We ran TASK on WSc6O12 (R-3, No. 148) (uniaxially strained by +2% along [1-100]) and found that its calculated smallest direct gap is 4.247 eV.

We ran revPBE0 on chalcopyrite ZnSiP2 (I-42d) (-2.4% biaxial strain in the (110) plane) and found that its calculated smallest direct gap is 2.380 eV. In experiments on unstrained ZnSiP2 (I-42d), the smallest direct gap is 2.96 eV (300 K, electroreflectance).

When C12H4Br4O2 (P21/c) is calculated with GLLB-SC, the calculated smallest direct gap is 1.641 eV.

When C10H5Cl2NO2 (P-1) (at 3 GPa) is calculated with evGW0@r2SCAN, the calculated smallest direct gap is 4.933 eV.

We ran GW (G0W0 from HSE06) on Sn2SeTe (Pmn21, No. 31) (uniaxially strained by +2.4% along [100]) and found that its calculated smallest direct gap is 1.061 eV.

We ran r2SCAN+rVV10 on YCa3NP2 (Immm, No. 71) and found that its calculated smallest direct gap is 1.161 eV.

When C2H7N3O2 (P-1) (at 4 GPa) is calculated with HSEsol, the calculated smallest direct gap is 4.930 eV.

When Na2Se5 (C2/m, No. 12) (sheared by +0.75% between the [001] and [010] axes) is calculated with DFT-LDA, the calculated smallest direct gap is 0.725 eV.

We ran vdW-DF2 on AlGa3PSb3 (Pmm2, No. 25) (remark: doubtful: the gap is so narrow that the bands may be crossed or inverted) and found that its calculated smallest direct gap is 0.054 eV.

We ran DFT-LDA on SnPb2S2Te (P-3m1, No. 164) (remark: doubtful: the gap is so narrow that the bands may be crossed or inverted) and found that its calculated smallest direct gap is 0.136 eV.

When InLu5N6 (C2/m) (on the lattice of LaLu5N6) is calculated with HSE06 hybrid DFT, the calculated smallest direct gap is 2.595 eV.

We ran rVV10 on C4H5F3O3 (P-1, No. 2) (at 4.5 gigapascals) and found that its calculated smallest direct gap is 4.760 eV.

We ran HSE06@PBE on a two-dimensional structure of lead diiodide (PbI2) and found that its calculated smallest direct gap is 3.561 eV.

When 3R-molybdenum(IV) sulfide (R3m, No. 160) (sheared by +2.25% between the [11-20] and [0001] axes) is calculated with DFT-LDA, the calculated smallest direct gap is 1.823 eV.

When Sc2OS2 (P4/nmm, No. 129) ((001) plane strained biaxially by +3.6%) is calculated with HSE06 hybrid DFT, the calculated smallest direct gap is 1.071 eV.

We ran HSE06+D3(BJ) on HfSTe (P3m1, No. 156) and found that its calculated smallest direct gap is 1.111 eV.

When rhombohedral perovskite lanthanum gallate is calculated with HSE06 hybrid DFT, the calculated smallest direct gap is 5.674 eV. Measurements on LaGaO3 (Pnma) find a band gap of 4.4 eV.

We ran DFT-LDA on CuSc5Se6S2 (R3m, No. 160) and found that its calculated smallest direct gap is 0.949 eV.

We ran GW (G0W0 from r2SCAN) on C6HI2N3O6 (C2, No. 5) (at 1.5 gigapascals) and found that its calculated smallest direct gap is 4.116 eV.

When brannerite-type cadmium metavanadate (C2/m, No. 12) is calculated with B3LYP, the calculated smallest direct gap is 3.852 eV.

We ran HSE12s on BiHfLaO6 (P312, No. 149) and found that its calculated smallest direct gap is 3.734 eV.

When krypton (Kr) (R-3m, No. 166) is calculated with r2SCAN+D3(BJ), the calculated smallest direct gap is 8.046 eV. Experiment gives Kr (solid, Fm-3m) a band gap of 11.7 eV (from Wannier series limit, n=2 and 3 lines, optical exciton series).

We ran HSE06 hybrid DFT on ZnCdSn4O6 (Pm) and found that its calculated smallest direct gap is 1.948 eV.

When indium sulphide (In2S3) (Cm, No. 8) is calculated with HSE06 hybrid DFT, the calculated smallest direct gap is 1.925 eV. In the lab, In2S3 (β, tetragonal, spinel type, I41/amd) shows a smallest direct gap of 2.03 eV.

When C14H8Se2 (P21/c, No. 14) ((100) plane strained biaxially by +1%) is calculated with HSE06+D3(BJ), the calculated smallest direct gap is 3.153 eV and the hole mass (harmonic mean over directions) is 3.050 m_e.

We ran evGW0@r2SCAN on KAg3ZnC6N6 (P312) (on the lattice of KAg3CdC6N6) and found that its calculated smallest direct gap is 5.487 eV.

When 2H delafossite silver aluminum oxide (sheared by +3.6% between the [11-20] and [1-100] axes) is calculated with DFT (PBEsol), the calculated smallest direct gap is 2.546 eV.

When NaKCsAs (P-3m1, No. 164) is calculated with HSE06 hybrid DFT, the calculated smallest direct gap is 0.942 eV.

When AuYO2 (P63/mmc, No. 194) is calculated with AM05, the calculated smallest direct gap is 2.753 eV.

We ran r2SCAN meta-GGA on chalcopyrite-type CuPN2 and found that its calculated smallest direct gap is 2.420 eV.

When C6H12N2O8 (P-1) is calculated with HSE06+D3, the calculated smallest direct gap is 5.489 eV.

When magnesium sesquicarbide (Mg2C3) (Pnnm, No. 58) is calculated with DFT-LDA, the calculated smallest direct gap is 2.626 eV.